Sb (No. 141); PBE; calculated band gap: 0.00 eV [lab value: Sb (amorphous): band gap 0.1 eV]
h-BN (No. 194), +1.5% shear strain between [11-20] and [1-100]; rSCAN; calculated band gap: 4.04 eV [lab value: unstrained BN (h-BN, P63/mmc): band gap 5.9 eV (approximate)]
Cd2SeTe (R3m), -1% biaxial strain in the (0001) plane; HSE06@PBE; calculated band gap: 0.78 eV
alpha-GaN, +2% uniaxial strain along [0001], other dimensions held; GW (G0W0 from PBE); calculated band gap: 2.87 eV [lab value: unstrained GaN (wurtzite, P63mc): band gap 3.44 eV (300 K)]
AlGaS3 (No. 155); HSE06@PBE; calculated band gap: 2.15 eV
LiCaP (P-62m), +2% biaxial strain in the (0001) plane; GW (G0W0 from PBE); calculated band gap: 2.56 eV
Ge4MoV (No. 11), -1% uniaxial strain along [100]; optB86b-vdW; calculated band gap: 0.00 eV
ordered PbS0.25Se0.25Te0.5, ultrathin sheet; rev-vdW-DF2; calculated band gap: 0.45 eV
wurtzite ZnO (P63mc), +1.5% shear strain between [11-20] and [0001]; GW (G0W0 from PBE); calculated band gap: 2.07 eV [lab value: unstrained ZnO (P63mc): band gap 3.3 eV (298 K)]
ordered Ga0.5Al0.5Sb (No. 8), +2% biaxial strain in the (001) plane, other dimensions held; AM05; calculated band gap: 0.00 eV
WMoSe4, sheet, +2.4% uniaxial strain along a shortest lattice vector; HSE06@PBE; calculated band gap: 2.00 eV
As5Ga5InSb (No. 156), -2.4% biaxial strain in the (0001) plane; PBE; calculated band gap: 0.00 eV
LuScAl2O6 (P4/mmm), at 6 GPa; LDA; calculated band gap: 1.76 eV
beta-NaS (No. 194), started as P63/mmc; HSE06@PBE; calculated band gap: 2.26 eV
Ce2O2Sb (No. 139); revPBE; calculated band gap: 0.00 eV
As2CoFe (No. 31); PBE; calculated band gap: 0.00 eV
NiO (P42/mmc); PBE0; calculated band gap: 3.07 eV [lab value: NiO (Fm-3m): band gap 4.2 eV (probably from optical gap)]
MgZn2S3 (P3m1); HSE06@PBE; calculated band gap: 3.54 eV
elpasolite Cl6Cs2LaNa (No. 225); PBE; calculated band gap: 4.72 eV
β-CdH2O2, -1.5% uniaxial strain along [0001], other dimensions held; GW (G0W0 from PBE); calculated band gap: 3.25 eV [lab value: CdH2O2 (P-3m1): band gap 4.45 eV (nanostructure, 40 nm, optical absorption)]
ordered Cd0.5Hg0.5Se0.25S0.25Te0.5 (No. 25); mBJ; calculated band gap: 0.76 eV
Mo2O12TeW (No. 107), +2% biaxial strain in the (001) plane; PBE; calculated band gap: 0.69 eV
CGe2O2 (No. 119), -3% biaxial strain in the (001) plane; HSE06@PBE; calculated band gap: 2.90 eV
Ge2S3Sc2Se2 (No. 156), +1% biaxial strain in the (0001) plane, other dimensions held; PBEsol0; calculated band gap: 1.94 eV
ZrSSe, sheet; LAK; calculated band gap: 1.10 eV
CoNiRu2 (No. 187), on the lattice of MoRu2Co; LAK; calculated band gap: 0.00 eV
SnSSe (P3m1), on the lattice of GeSSe; LDA (remark: doubtful: the gap is so narrow that the bands may be crossed or inverted); calculated band gap: 0.06 eV [lab value: SnSSe (alloy, P-3m1): band gap 1.59 eV (nanostructure, diffuse reflectance)]
monoclinic Se (No. 14); PBE0@PBE; calculated band gap: 2.66 eV [lab value: band gap 1.74 eV (β)]
CaF6Na2Zn (No. 123); HSE06@PBE; calculated band gap: 6.36 eV
AgCs3S (No. 194); PBE; calculated band gap: 1.67 eV
wurtzite CdSe (P63mc), +1% uniaxial strain along [0001]; GLLB-SC; calculated band gap: 1.33 eV [lab value: unstrained CdSe (P63mc): band gap 1.7 eV (300 K)]
Ga2Ge3Te6 (No. 160), +2% biaxial strain in the (0001) plane, other dimensions held; vdW-DF-cx; calculated band gap: 0.00 eV